{"compound": "tetragonal In4PbTe3", "space_group": "I4/mcm", "method": "DFT (PBEsol)", "formation energy [eV/atom]": -0.21}
{"compound": "trigonal Co3Fe", "space_group": "P-3m1", "method": "DFT (PBE)", "formation energy [eV/atom]": 0.05}
{"compound": "orthorhombic KScTi2O6", "space_group": "Amm2", "method": "PW91", "remark": "doubtful: it includes the strain energy of another functional's geometry", "formation energy [eV/atom]": -3.04}
{"compound": "Ga2AlSb3", "space_group": "Cc", "method": "AM05", "remark": "doubtful: it includes the strain energy of another functional's geometry", "formation energy [eV/atom]": -0.13}
{"compound": "orthorhombic Ti4NbN5", "space_group": "Immm", "method": "PET-OMat-S (machine-learned potential)", "formation energy [eV/atom]": -1.61}
{"compound": "monoclinic hafnium titanate (HfTiO4)", "space_group": "Pc", "method": "DFT (PBEsol)", "remark": "doubtful: it includes the strain energy of another functional's geometry", "formation energy [eV/atom]": -3.38, "experiment": "HfTiO4 (orthorhombic alpha-PbO2 type, disordered, Pbcn): formation enthalpy = -2034 kJ/mol (powder, 298 K, oxide-melt solution calorimetry with tabulated oxide enthalpies)"}
{"compound": "tetragonal Sr2Fe2OS2F2", "space_group": "I4/mmm", "system": "spins ferromagnetic", "method": "DFT (PBEsol)", "remark": "doubtful: it includes the strain energy of another functional's geometry", "formation energy [eV/atom]": -2.05}
{"compound": "Mg2Cd3O5", "space_group": "Imm2", "method": "DFT (PBEsol)", "formation energy [eV/atom]": -1.67}
{"compound": "monoclinic Y2Sc3InN6", "space_group": "Cm", "method": "DFT-LDA", "remark": "doubtful: it includes the strain energy of another functional's geometry", "formation energy [eV/atom]": -1.81}
{"compound": "orthorhombic Cr2ZrTiN4", "space_group": "Pmm2", "method": "DFT (r2SCAN)", "remark": "doubtful: it includes the strain energy of another functional's geometry", "formation energy [eV/atom]": -1.33}
{"compound": "cubic InB3P4", "space_group": "P-43m", "method": "AM05", "formation energy [eV/atom]": 0.02}
{"compound": "trigonal Zn2SSe", "space_group": "P3m1", "method": "DFT (PBEsol)", "formation energy [eV/atom]": -0.73}